Computed values

Crystal, Symmetry, Case, Theory, Remark, Result, observed
rhombohedral CdHgSTe, "R3m, No. 160", "biaxial ε∥ = +3%, (0001) plane", Stillinger-Weber (force field), -, lowest optical phonon at the zone centre (negative if imaginary) 54.99 cm⁻¹, -
delta′-Ti2N, -, -, revTPSS, -, density of states within about 0.2 eV of the Fermi level 0.454 states/eV per atom, -
monoclinic Pt2SSe3, "Pm, No. 6", -, vdW-DF-cx, doubtful, density of states within about 0.4 eV of the Fermi level 0.209 states/eV per atom, -
trigonal GaAlN2, "P3m1, No. 156", "biaxially strained by -3.6% in the (0001) plane, cell otherwise fixed", PET-OMat-S (machine-learned potential), -, "energy relative to the unstrained cell 45.99 meV/atom; mean in-plane stress, positive in tension -19.75 GPa", -
wurtzite ZnTe, P63mc, -, HSE03, -, calculated smallest direct gap 2.106 eV, "ZnTe (P63mc): band gap = 2.3 eV (nanostructure, micro-photoluminescence of single nanowires at room temperature)"
cubic Rb2TaNbO6, "Fm-3m, No. 225", -, MACE-MPA-0 (machine-learned potential), -, volume 13.7 Å³ per atom, -
PrCoMnSi2, I-4m2, -, PBEsol, -, lattice constant a 3.956 Å; lattice constant c 9.443 Å; density 6.987 g/cm³; mean distance to the nearest neighbour 2.429 Å, -
Cu3Au-type PtNi3, -, -, LDA, -, net moment 0.51 μB per atom, "saturation moment per atom = 0.415 μB (Cu3Au type, 0 K, ordered state)"
Sc2ZnPb, P4/mmm, -, PBEsol, -, bulk modulus 73 GPa, -
orthorhombic BaSrTi2O6, "Amm2, No. 38", "biaxial ε∥ = +2%, (001) plane", PBEsol, without LO-TO splitting, top optical phonon 659 cm⁻¹, -
rhombohedral ZnSnO3, "R3c, No. 161", "biaxial ε∥ = +1%, (0001) plane", PBE, -, volume 11.9 Å³ per atom, -
orthorhombic Ta3TiO8, "Immm, No. 71", external pressure of 20 GPa, PBEsol, -, lattice constant a 5.727 Å; lattice constant b 6.725 Å; lattice constant c 6.641 Å; density 9.333 g/cm³; mean distance to the nearest neighbour 1.951 Å; mean distance from the Ti site to its 6 nearest neighbours 1.949 Å, -
La4Y2O9, C2/m, -1.5% biaxial strain in the (001) plane, r2SCAN, -, longest distance from La to its first shell of neighbours 2.829 Å; strain normal to the (001) plane 0.807 %, -
tetragonal Li6O2ClBr, "P4/mmm, No. 123", "biaxial ε∥ = +1%, (001) plane", PBEsol, -, "energy relative to the unstrained cell 0.758 meV/atom; mean in-plane stress, positive in tension 1.047 GPa", -
trigonal Hf2ZrO6, "P-3m1, No. 164", -, r2SCAN, doubtful: it includes the strain energy of another functional's geometry, energy of formation -3.81 eV per atom, -
trigonal Cd2AsBr, "P3m1, No. 156", same cell size and shape as Cd2AsCl, SevenNet-0 (machine-learned potential), -, lowest optical phonon at the zone centre (negative if imaginary) 31.36 cm⁻¹, -
rhombohedral GaAlSb2, "R3m, No. 160", -1.5% uniaxial deformation along [0001], PBEsol, -, "energy relative to the unstrained cell 1.922 meV/atom; uniaxial stress, positive in tension -1.389 GPa", -
HfNbV2O8, C2/m, +1.2% biaxial strain in the (100) plane, PBE, -, calculated band gap 0.00 eV, -
double perovskite Ba2MnWO6, "Fm-3m, No. 225", -, PBEsol, -, largest spin moment on one atom 4.359 μB, "ordered moment = 4.5 μB (cubic double perovskite, for Mn, 2 K, neutron powder diffraction)"
orthorhombic Ta2W3Re, "Cmm2, No. 35", -, RPBE, doubtful: it includes the strain energy of another functional's geometry, energy of formation -0.01 eV per atom, -
rhombohedral Ga6AlN3As4, "R3m, No. 160", "biaxial ε∥ = +2%, (0001) plane", PBE+D3(BJ), -, volume 18.4 Å³ per atom, -
tetragonal BaSrBi, "I4/mmm, No. 139", "biaxial ε∥ = +1%, (001) plane", SevenNet-0 (machine-learned potential), -, "energy relative to the unstrained cell 0.600 meV/atom; mean in-plane stress, positive in tension 0.223 GPa", -
GaAl3O6, R3, -3% uniaxial strain along [0001], PBE, -, volume 8.9 Å³ per atom, -
Bi2Sr2MgCu2O8, I4/mmm, at 3 GPa, PBE+D3(BJ), -, change in volume -3.034 %, -